DFT results

crystal	space group	functional	remark	result	measured
TcZn15Sn16As24N8	P1	DFT (r2SCAN)	the magnetic order is undecided	maximum local moment m_max 0.12 μ_B; saturation magnetization 0.00 T; absolute value of the spin polarization at EF 26 %	-
Nb₂VO₆	P4₂/mnm	DFT (r2SCAN)	-	maximum local moment m_max 1.89 μ_B; saturation magnetization 0.00 T; energy change from FM to the most stable non-FM ordering -16 meV per magnetic atom	-
CaTi3O	Cmcm	DFT (r2SCAN)	the magnetic order is undecided	maximum local moment m_max 0.04 μ_B; saturation magnetization 0.03 T; absolute value of the spin polarization at EF 16 %; energy change from FM to the most stable non-FM ordering 1 meV per magnetic atom	-
UB₁₂ (uranium dodecaboride)	Fm-3m	DFT (r2SCAN)	-	maximum local moment m_max 0.92 μ_B; saturation magnetization 0.00 T; absolute value of the spin polarization at EF 0.00 %; energy change from FM to the most stable non-FM ordering -18 meV per magnetic atom	-
La₂NiSnO₆	P2₁/c	DFT (r2SCAN)	-	maximum local moment m_max 1.65 μ_B; saturation magnetization 0.00 T; energy change from FM to the most stable non-FM ordering -7 meV per magnetic atom	-
TaMn₃	P3m1	r2SCAN+rVV10	-	maximum local moment m_max 3.70 μ_B; saturation magnetization 0.00 T; absolute value of the spin polarization at EF 0.00 %	-
NbTe2	P63/mmc	r2SCAN+D4	the magnetic order is undecided	maximum local moment m_max 0.64 μ_B; saturation magnetization 0.13 T; absolute value of the spin polarization at EF 26 %; energy change from FM to the most stable non-FM ordering 0.0 meV per magnetic atom	-
Sc₃Mg₂	Cmcm	r2SCAN+rVV10	the magnetic order is undecided	maximum local moment m_max 0.27 μ_B; saturation magnetization 0.01 T; absolute value of the spin polarization at EF 10 %; energy change from FM to the most stable non-FM ordering -1.7 meV per magnetic atom	-
PdF3	P321	DFT (r2SCAN)	-	maximum local moment m_max 1.24 μ_B; saturation magnetization 0.07 T; absolute value of the spin polarization at EF 100 %; energy change from FM to the most stable non-FM ordering 78 meV per magnetic atom	PdF3 (LiSbF6 type, R-3): saturation moment per atom = 0.225 μB (4.2 K, magnetization vs 1/H); PdF3 (R-3): ordered moment = 1.75 μB (powder, for Pd, neutron diffraction)
Eu₂Ti₂O₇ pyrochlore	-	DFT (r2SCAN)	-	maximum local moment m_max 5.94 μ_B; saturation magnetization 1.05 T; energy change from FM to the most stable non-FM ordering 4 meV per magnetic atom	-
Zn₁₆IrSi₁₅O₄₈	P1	DFT (r2SCAN)	the magnetic order is undecided	maximum local moment m_max 0.41 μ_B; saturation magnetization 0.01 T; energy change from FM to the most stable non-FM ordering 0.0 meV per magnetic atom	-
Sc3MgIn4	P4/mmm	DFT (r2SCAN)	-	maximum local moment m_max 0.47 μ_B; saturation magnetization 0.00 T; absolute value of the spin polarization at EF 0.00 %; energy change from FM to the most stable non-FM ordering -6 meV per magnetic atom	-